Simulation summary

perovskite BaZrS3 [Pnma]
functional: HSE06+D3
mean atomic volume: 24 Å³/atom

ZrPt [Cmcm, no. 63]
functional: HSE06 hybrid DFT
mean atomic volume: 19 Å³/atom
expt.: ZrPt (Pm-3m): volume = 18.13 Å³/atom (diffraction)

BaCuB2O5 [C2, no. 5]
functional: r²SCANh
mean atomic volume: 13 Å³/atom
expt.: volume = 13.04 Å³/atom (diffraction)

corundum-type Mg4Ta2O9
functional: r²SCAN+D3
mean atomic volume: 11 Å³/atom
expt.: volume = 10.82 Å³/atom (diffraction)

rhombohedral BiFeO3 [R3c]
functional: BLYP
mean atomic volume: 14 Å³/atom
expt.: volume = 12.40 Å³/atom (10 K, diffraction)

α-BeSO4
functional: revPBE+D3
mean atomic volume: 11 Å³/atom
expt.: volume = 11.59 Å³/atom (diffraction)

cubic perovskite BaTiO3
functional: PBE0
mean atomic volume: 13 Å³/atom
expt.: volume = 12.89 Å³/atom (diffraction)

Cs2Ag2TiS4 [P42/mcm, no. 132]
functional: rVV10
mean atomic volume: 28 Å³/atom
expt.: volume = 27.35 Å³/atom (153 K, diffraction)

PtTe [R-3m]
functional: PBE0
mean atomic volume: 23 Å³/atom
expt.: volume = 22.65 Å³/atom (diffraction)

CrOCl [Pmmn, no. 59]
functional: r²SCAN+U+rVV10
mean atomic volume: 16 Å³/atom

NaVSi2O6 [C2/c, no. 15]
functional: PBEsol, at 300 K with vibrations, on the crystal relaxed again in that
mean atomic volume: 11 Å³/atom
expt.: volume = 10.67 Å³/atom (296 K, diffraction)

Tl2O [R-3m, no. 166]
functional: DFT (PBE)
mean atomic volume: 25 Å³/atom
expt.: volume = 22.51 Å³/atom (diffraction)

NiPS3 [C2/m]
functional: rVV10
mean atomic volume: 19 Å³/atom

ThSi2 [P6/mmm, no. 191]
functional: PET-OMATPES (a learned potential that was trained on r²SCAN), at its own relaxed structure and not DFT's
mean atomic volume: 20 Å³/atom
expt.: volume = 20.38 Å³/atom (diffraction)

Th2Se5 [Pbcn, no. 60]
functional: DFT (PBEsol)
mean atomic volume: 24 Å³/atom
expt.: volume = 24.07 Å³/atom (diffraction)

ZrS3 [P21/m, no. 11]
functional: LAK
mean atomic volume: 22 Å³/atom

CsCl-type YAu
functional: r²SCAN+rVV10
mean atomic volume: 23 Å³/atom
expt.: volume = 22.54 Å³/atom (diffraction)

La5Ge3 [P63/mcm, no. 193]
functional: PET-OMATPES (a learned potential that was trained on r²SCAN), at its own relaxed structure and not DFT's
mean atomic volume: 31 Å³/atom

NiO [Fm-3m]
functional: HSEsol
mean atomic volume: 9 Å³/atom
expt.: volume = 9.11 Å³/atom (diffraction)

TlTiO(PO4) [Pna21]
functional: revPBE
mean atomic volume: 15 Å³/atom
expt.: volume = 13.72 Å³/atom (293 K, diffraction)

LuCd4O(BO3)3 [Cm, no. 8]
functional: DFT (PBEsol)
mean atomic volume: 12 Å³/atom
expt.: volume = 11.77 Å³/atom (293 K, diffraction)

InSb2Se4Br [C2/m]
functional: MS2
mean atomic volume: 28 Å³/atom
expt.: volume = 27.35 Å³/atom (293 K, diffraction)

NaMgF3 [Pnma, no. 62]
functional: r²SCAN, at 300 K with vibrations
mean atomic volume: 11 Å³/atom
expt.: volume = 11.31 Å³/atom (diffraction)

rock salt BaS
functional: HSE06 hybrid DFT
mean atomic volume: 33 Å³/atom
expt.: volume = 32.58 Å³/atom (diffraction)